* Ba2VO4 (space group P21/c): HSE06 hybrid DFT optical dielectric constant 3.69, refr. index 1.92, optical anisotropy Δn 0.053, electronic zero-frequency reflectivity R(0) 0.100, electronic polarizability αe 13.7 Å³ per formula unit
* CdC7H2O6·3H2O (space group P1): r2SCAN meta-GGA maximum thickness-shear electromechanical coupling coefficient k² 8.7 %, maximum e31,f 0.72 C m⁻², largest piezoelectric energy harvesting (PEH) figure of merit 8.3 GPa
* W5Ge3 (space group I4/mcm), evaluated at temperature T = 600 K: r2SCAN meta-GGA 50% quantile of the κL-weighted phonon frequency distribution 59 cm-1, 90% quantile of the κL-weighted phonon frequency distribution 208 cm-1
* wurtzite MgTe (space group P63mc), holes: r²SCAN + spin-orbit coupling thermoelectric power at 900 K and a carrier density of 1e+18 cm⁻³ 700 μV K⁻¹, thermoelectric power at 900 K and a carrier density of 1e+19 cm⁻³ 502 μV K⁻¹, thermoelectric power at 900 K and a carrier density of 1e+20 cm⁻³ 306 μV K⁻¹, thermoelectric power at 900 K and a carrier density of 1e+21 cm⁻³ 131 μV K⁻¹
* InOBr (space group Pmmn): r²SCAN+rVV10 ω_max 631 cm-1, phonon band centre 233 cm-1, Debye temperature ΘD based on the mean phonon frequency ⟨ω⟩ 446 K, largest frequency gap in the phonon band structure 35 cm-1, vibrational zero-point energy 43.3 meV per atom, specific heat cv at 298 K 0.310 J/(g K)
* C2H4O2N2 (space group P21/c): r²SCAN+rVV10 ω_max 3141 cm-1, maximum ωLO(Γ) 3140 cm-1, phonon band centre 1094 cm-1, Debye temperature ΘD based on the mean phonon frequency ⟨ω⟩ 2099 K, largest frequency gap in the phonon band structure 1249 cm-1, vibrational zero-point energy 203.5 meV per atom
* galena (PbS) (space group Fm-3m): r²SCAN+rVV10 shortest Pb–S bond length 2.97 Å
* CaRh2B2 (space group Fddd): r2SCAN meta-GGA mean atomic volume 14.4 Å³/atom [observed: volume = 14.29 Å³/atom (diffraction)]
* RhGeS (space group P21): r2SCAN meta-GGA C11 268 GPa, C12 75.4 GPa, C13 79.7 GPa, C22 304 GPa, C23 69.3 GPa, C33 273 GPa
* ScNi3Ga2 (space group P63/mmc): r2SCAN meta-GGA (1/ρ)(dρ/dT) at room temperature 0.37 % per K, 77 K resistivity 1.8 uOhm cm, 8 nm wire resistivity at room temperature along the best of three axes 19 uOhm cm, 300 K current-weighted mean free path of conduction electrons 11 nm, transport relaxation time τtr (Drude model, 300 K) 20 fs, electronic thermal conductivity κe at room temperature estimated using the Wiedemann-Franz law 59 W/mK
* Sr4Nb2O9 (space group P63/m), negative charge carriers (e⁻): r²SCAN + spin-orbit coupling thermoelectric power at 600 K and a carrier density of 1e+18 cm⁻³ -726 μV K⁻¹, thermoelectric power at 600 K and a carrier density of 1e+19 cm⁻³ -528 μV K⁻¹, thermoelectric power at 600 K and a carrier density of 1e+20 cm⁻³ -332 μV K⁻¹, thermoelectric power at 600 K and a carrier density of 1e+21 cm⁻³ -147 μV K⁻¹
* Ba5(BO3)3Br (space group C2221): r2SCAN meta-GGA ν of the strongest IR band 1175 cm-1, IR intensity of the most intense mode 2979 km/mol, summed IR intensity ΣI_IR 12244 km/mol, highest infrared-active longitudinal optical mode frequency 1315 cm-1